First-principles data

According to SevenNet-0+D3(BJ) (machine-learned potential), Sb$_2$Te$_3$ (space group Pnma) has a volume of 32 Å³ per atom. Experiment gives Sb2Te3 (R-3m) a volume of 31.24 Å³/atom (diffraction).
At the PBE+D3(BJ) level, TiVSnS$_6$ (space group Cm) shows a volume of 19 Å³ per atom.
According to PBEsol+D3(BJ), RbAgIn$_2$Br$_8$ (space group P$\bar{1}$) has a volume of 29 Å³ per atom.
At the DFT (PBE) level, CuPt-ordered In$_{0.5}$Ga$_{0.5}$P (space group R3m) shows a volume of 24 Å³ per atom.
According to MACE-MPA-0 (machine-learned potential), HfTa2ZrNbC5 (space group Imm2) has a volume of 12 Å³ per atom.
According to DFT (PBEsol), Ta2NbVO8 (space group C222) has a volume of 13 Å³ per atom.
At the r2SCAN meta-GGA level, ordered Al$_{0.8}$Ga$_{0.2}$As (space group Cm) shows a volume of 23 Å³ per atom.
According to DFT (PBEsol), cubic BaSnO3 (space group Pm-3m) has a volume of 14 Å³ per atom. Measurements on it find a volume of 13.87 Å³/atom (diffraction).
According to SevenNet-0+D3(BJ) (machine-learned potential), LiBiO$_3$ (space group R$\bar{3}$c) has a volume of 12 Å³ per atom.
At the DFT (PBEsol) level, TaNbP2 (space group Pc) shows a volume of 16 Å³ per atom.
According to PET-OMat-S (machine-learned potential), Sc4AlInN6 (space group Pm) has a volume of 11 Å³ per atom.
At the PET-OMAD-S (machine-learned potential) level, LaIr2As2 (space group P4/nmm) shows a volume of 18 Å³ per atom.